Computed values

Crystal & Space group & Case & Functional & Remark & Calculated energy gap [eV] & observed \\
\hline
GaAs & - & sheared by +4.5% between the [110] and [001] axes & LDA & - & 0.25 & unstrained GaAs (cubic, F-43m): band gap 1.35 eV \\
TiZrSr$_{2}$O$_{6}$ & Fm$\bar{3}$m & in the Ba$_{2}$ZrTiO$_{6}$ lattice & HSE06 & - & 3.85 & - \\
Al$_{4}$N$_{3}$As & P3m1 & - & PBEsol & - & 0.00 & - \\
GeC$_{7}$ & P$\bar{4}$3m & - & GW (G₀W₀@PBE) & - & 3.49 & - \\
Y2InGaO6 & P-6m2 & +2.4% shear strain between [11-20] and [0001] & PBE0@PBE & - & 4.42 & - \\
Cr3GaB4 & Pmmm & +2.4% biaxial strain in the (001) plane & revTPSS & - & 0.00 & - \\
beta-CsCl & - & in the CsBr lattice & PBE0@PBE & - & 6.71 & unstrained CsCl (Pm-3m): band gap 8.3 eV \\
SnZnO$_{2}$ & P4mm & - & HSE06@PBE & - & 2.19 & - \\
AlBN$_{2}$ & P3m1 & at 4.5 GPa & revPBE+D3 & - & 0.00 & - \\
GaAlO3 & R-3 & - & HSE06@PBE & - & 5.52 & GaAlO3 (alloy, R-3c): band gap 6.45 eV (film, XPS energy-loss onset) \\
monoclinic Ru₂FeNi & C2/m, no. 12 & - & PBEsol & - & 0.00 & - \\
BiGaCd$_{6}$ & R$\bar{3}$m & - & PBE & - & 0.00 & - \\
Hg$_{6}$SeTe$_{5}$ & Cmmm & in the Cd$_{6}$SeTe$_{5}$ lattice & PBEsol & - & 0.00 & - \\
Sc2Ga3Al3N8 & Pm & - & PBEsol & - & 2.83 & - \\
Ni$_{5}$PtFe$_{6}$ & P4/mmm & under uniaxial strain of +1.6% in the [110] direction, other dimensions fixed & PBE & - & 0.00 & - \\
Zn$_{2}$MgO$_{3}$ & Cc & - & r2SCAN & - & 1.94 & Zn2MgO3 (alloy, P63mc): band gap 3.99 eV (film, optical transmission) \\
Ga$_{2}$InN$_{2}$Sb & Imm2 & - & r2SCAN & - & 0.00 & - \\
Co$_{2}$GeSi & P4/mmm & - & WC & - & 0.00 & - \\
K4CdP2 & R-3m & - & r2SCAN & - & 1.11 & - \\
AgFeC2O6 & R-3 & - & PBE & not the ground state & 0.36 & - \\
cubic Na$_{3}$PSe$_{4}$ & I$\bar{4}$3m & - & GW (G₀W₀@PBE) & - & 2.36 & - \\
Cu6FeGeS8 & F-43m & at 10 GPa & PBEsol & - & 0.00 & - \\
GaAl$_{7}$N$_{4}$P$_{4}$ & Pm & at 6 GPa & PBEsol & - & 0.00 & - \\
orthorhombic BaI2 & Pnma & - & PBE0@PBE & - & 4.94 & - \\